First-principles data

Formula & Space group & Theory & Volume [Å³ per atom] & experimental value \\
\hline
antiperovskite Sc3InN & Pm-3m & DFT (r2SCAN) & 17.7 & volume 17.60 Å³/atom (diffraction) \\